| crystal | symmetry | system | method | remark | highest phonon wavenumber at q = 0 (without LO–TO splitting) [cm⁻¹] | experiment |
|---|---|---|---|---|---|---|
| MgLaYAl | F4̄3m, cubic | - | HSE06 | without LO-TO splitting | 219 | - |
| tantalum arsenide | I4₁md, tetragonal | - | PBEsol | without LO-TO splitting | 258 | highest zone-centre phonon 260.9 cm⁻¹ (non-centrosymmetric body-centred tetragonal, single crystal, 300 K, polarized Raman scattering) |
| Sr₃AlO | Pm3̄m, cubic | - | PBEsol | without LO-TO splitting | 230 | - |
| Rb₂HfCl₂I₄ | C2/m, monoclinic | ε = +1% along [100], all other strain components zero | PET-OMat-S (machine-learned potential) | without LO-TO splitting | 281 | - |